{"compound": "α-CdP2", "method": "HSE06", "calculated E_g^dir [eV]": 2.41, "calculated E_g (with SOC) [eV]": 2.11, "crystal density [g/cc]": 4.11, "signed distance to the hull of all other phases (positive above) [meV per atom]": -58, "observed": "density = 4.18 g/cm³ (α, single crystal, X-ray); CdP2 (P43212): band gap = 2.02 eV (single crystal, 293 K), band gap = 2.06 eV (single crystal, 300 K)"}
{"compound": "Ag4HgGe2S7", "space_group": "Cc", "method": "r2SCANh", "volume per atom [Å³ per atom]": 22.7, "observed": "volume = 22.32 Å³/atom (diffraction)"}
{"compound": "Ge3As2O9", "space_group": "P6_3/m", "method": "HSE06+D3", "calculated E_g^dir [eV]": 5.34, "crystal density [g/cc]": 4.15, "signed distance to the hull of all other phases (positive above) [meV per atom]": 74}
{"compound": "Y4NiS3", "space_group": "Pm-3m", "method": "r2SCAN", "heat of formation [eV atom⁻¹]": -1.73}
{"compound": "Ba2Sn3O8", "space_group": "C2/m", "method": "r2SCAN+rVV10", "calculated E_gap [eV]": 2.83}
{"compound": "Ruddlesden–Popper Sr3Ti2O7", "method": "HSE06, on the structure from r2SCAN", "ε_∞ (HSE06)": 4.51, "observed": "electronic permittivity = 4.7 (powder, infrared reflectivity fit)"}
{"compound": "kotulskite (PdTe)", "space_group": "P63/mmc", "method": "r2SCAN+rVV10", "crystal density [g/cc]": 9.07, "signed distance to the hull of all other phases (positive above) [meV per atom]": 14, "cohesive energy E_c [eV atom⁻¹]": 3.84, "total density of states (TDOS) at E_F [per eV per atom]": 0.52, "observed": "density = 9.18 g/cm³ (kotulskite, nickeline type), cohesive energy = 626 kJ/mol (heats of formation)"}
{"compound": "Zr2CuGe4", "space_group": "Cmcm", "system": "(061) surface", "method": "r2SCAN", "WF [eV]": 4.53}
{"compound": "InAlO3", "space_group": "P63/mmc", "method": "HSE06", "HSE06 maximum zone-center phonon frequency without the non-analytical term correction [1/cm]": 790, "Raman scattering efficiency of the strongest peak above 50 cm⁻¹ (HSE06) [10⁻⁹ per cm and steradian]": 35.4, "total Raman scattering efficiency above 50 cm⁻¹ (HSE06, LO modes excluded) [10⁻⁹ per cm and steradian]": 58.8, "HSE06 area fraction of the strongest peak in the Raman spectrum [%]": 60, "frequency of the highest-intensity Raman-active mode at the HSE06 level [1/cm]": 681}
{"compound": "(113)-oriented Pt8In2P surface", "space_group": "P4/mmm", "method": "r2SCAN", "WF [eV]": 5.04}
{"compound": "Sr(N3)2", "space_group": "Fddd", "method": "r2SCAN", "heat of formation [eV atom⁻¹]": -0.23, "observed": "formation enthalpy = 6.8 kJ/mol"}
{"compound": "LiMg3Hg", "space_group": "Cmcm", "method": "r2SCAN", "heat of formation [eV atom⁻¹]": -0.21}
{"compound": "HfSn2O4", "space_group": "P4_2/mbc", "method": "G₀W₀@r2SCAN", "electron energy at the onset of rapid impact ionization from G0W0 [eV]": 7.51, "hole energy at the onset of rapid impact ionization from G₀W₀ [eV]": 6.4, "G_0W_0 lifetime τ_e at E − E_CBM = 15 eV [fs]": 0.79, "calculated G0W0 band gap used for the impact ionization rates [eV]": 3.27}
{"compound": "Ca2Er3Te6", "space_group": "C2/m", "method": "isotropic Eliashberg theory in r2SCAN", "isotropic Eliashberg T_c [K]": 0.0}
{"compound": "perovskite SrCeO3", "method": "r2SCAN+rVV10", "incompressibility [GPa]": 126, "observed": "bulk modulus = 110.1 GPa (orthorhombic perovskite (Pbnm), powder, equation of state)"}
{"compound": "ThHfN2", "space_group": "R-3m", "method": "Eliashberg theory (on r2SCAN's linear response, with PBEsol's spin-orbit correction)", "Sommerfeld coefficient γ (r2SCAN, SOC-corrected where applicable) [mJ/(mol K²)]": 3.03, "anisotropic Eliashberg T_c (r2SCAN, with any spin-orbit correction) [K]": 0.0, "λ": 0.286, "isotropic Eliashberg T_c (r2SCAN, SOC-corrected where applicable) [K]": 0.0, "product λ⟨ω²⟩ of EPC constant and mean square phonon frequency in r2SCAN, with any SOC correction [meV²]": 479, "ω_log [meV]": 29.5}